Crystal & Space group & Case & Theory & Remark & Volume [Å³ per atom] & experiment \\
\hline
YGeS & #129 & - & DFT-r2SCAN & - & 20.9 & - \\
MnTe & #36 & +0.8% [100] uniaxial strain & DFT-HSE06 & - & 32.5 & unstrained MnTe (P63/mmc): volume = 26.62 Å³/atom (diffraction) \\
SrMgTe2 & R-3m & - & DFT-HSE06 & - & 31.4 & - \\
InSiS3 & C2/m & - & HSE06+D3(BJ) & - & 21.0 & - \\
TiVB$_4$ & #191 & - & r²SCAN+SOC & - & 8.1 & - \\
ScZn2SbS5O & P1 & - & MACE-MPA-0 (machine-learned potential) & - & 19.2 & - \\
Hg$_2$Zn$_3$S$_2$Se$_3$ & #160 & - & PET-OMAD-S (machine-learned potential) & - & 23.5 & - \\
Mg$_3$CdS$_4$ & #215 & - & r²SCAN+D4 & - & 23.1 & - \\
HgCd$_3$S$_3$Te & #160 & - & DFT-r2SCAN & - & 27.7 & - \\
AuAsTe$_4$ & #12 & at a pressure of 3 GPa & DFT-r2SCAN & - & 25.9 & - \\
AgCuAl$_6$ & #225 & - & SCAN & - & 15.5 & - \\
BiO$_2$ & #15 & -1.6% [100] uniaxial strain & DFT-HSE06 & - & 14.4 & unstrained BiO2 (C2/c): volume = 13.98 Å³/atom (diffraction) \\
La$_2$Cr$_2$O$_3$Te$_2$ & #139 & - & DFT-r2SCAN & not the ground state & 19.7 & - \\
KNa4I5 & R-3m & - & PET-MAD-S 1.6 (machine-learned potential) & - & 35.1 & - \\
K$_2$AgF$_5$ & #123 & - & DFT-HSE06 & doubtful: it relaxed to a cell whose proportions differ from the given one's by over 8% & 19.2 & - \\
Pb$_4$SnS$_4$Se & #166 & (0001) biaxial strain, ε = -2% & DFT-r2SCAN & - & 26.2 & - \\
WPt$_2$ & #139 & - & DFT-PBEsol & - & 15.3 & - \\
Ba$_2$ZrTiS$_6$ & #225 & - & DFT (LDA) & - & 22.5 & - \\
HfTiSn$_2$C$_4$ & #156 & (11$\bar{2}$0) biaxial strain, ε = -1% & PET-OMAD-S (machine-learned potential) & - & 15.0 & - \\
WMo$_2$Ru$_5$ & #42 & - & r²SCAN+SOC & - & 14.3 & - \\
Rb$_4$AuBr$_3$ & #65 & - & DFT-PBEsol & - & 40.3 & - \\
Ti$_2$TaMo$_3$ & #65 & - & DFT-r2SCAN & - & 16.0 & - \\
Sr3N2 & C2/m & - & PBE0 & - & 21.2 & - \\
Mg$_4$ZnSe$_5$ & #160 & at a pressure of 3 GPa & DFT-r2SCAN & - & 24.3 & - \\
VRuIrGa & #216 & at a pressure of 3 GPa & MACE-MPA-0 (machine-learned potential) & - & 13.6 & - \\
D019 Mn$_3$Ge & - & - & HISS & doubtful & 17.2 & - \\
LiRuF$_6$ & #148 & - & DFT (LDA) & doubtful: it relaxed to a cell whose proportions differ from the given one's by over 8% & 10.9 & - \\
LiRuO$_3$ & #11 & - & MACE-MPA-0 (machine-learned potential) & doubtful: it relaxed to a cell whose proportions differ from the given one's by over 8% & 12.6 & - \\
CuAl$_3$N$_2$S$_2$ & #115 & - & DFT-r2SCAN & - & 13.9 & - \\
CdSnSb2 & I-42d & -1.2% biaxial strain in the (100) plane & DFT-PBEsol & - & 33.9 & - \\
In$_4$AlPAs$_4$ & #119 & - & DFT-PBEsol & - & 26.5 & - \\
Pt$_4$Pd$_6$LiAu & #139 & - & DFT-PBEsol & - & 14.7 & - \\